Computed values

- orthorhombic zirconium disilicide (ZrSi₂) (space group No. 63), +1.5% uniaxial deformation along [100]: DFT-r2SCAN longest distance from Zr to its first shell of neighbours 2.994 Å, mean transverse strain -0.396 %
- rhombohedral AlSCl (space group No. 160), +0.8% uniaxial deformation along [112̄0]: HSE06+D3 volume 24.0 Å³ per atom
- rhombohedral Mg₃Hg₄Se₂Te₅ (space group No. 160), +0.8% uniaxial deformation along [0001]: DFT-r2SCAN volume 32.7 Å³ per atom
- B2 nickel monoxide: SevenNet-0 (machine-learned potential) (remark: not the ground state) volume 8.6 Å³ per atom [measured: NiO (Fm-3m): volume = 9.11 Å³/atom (diffraction)]
- tetragonal Pt-Au-Sn compound Pt₉AuSn₂ (space group No. 123): DFT-PBEsol formation energy -0.23 eV per atom
- tetragonal Ca-Co-Ni-Sn compound CaCoNiSn₂ (space group No. 119): DFT-PBEsol volume 19.7 Å³ per atom
- Cu5Zn4Sn (space group P4/mmm): BEEF-vdW theoretical band gap 0.00 eV
- cubic lead disulfide (PbS₂) (space group No. 225): SCAN (remark: doubtful: it includes the strain energy of another functional's geometry) formation energy 0.27 eV per atom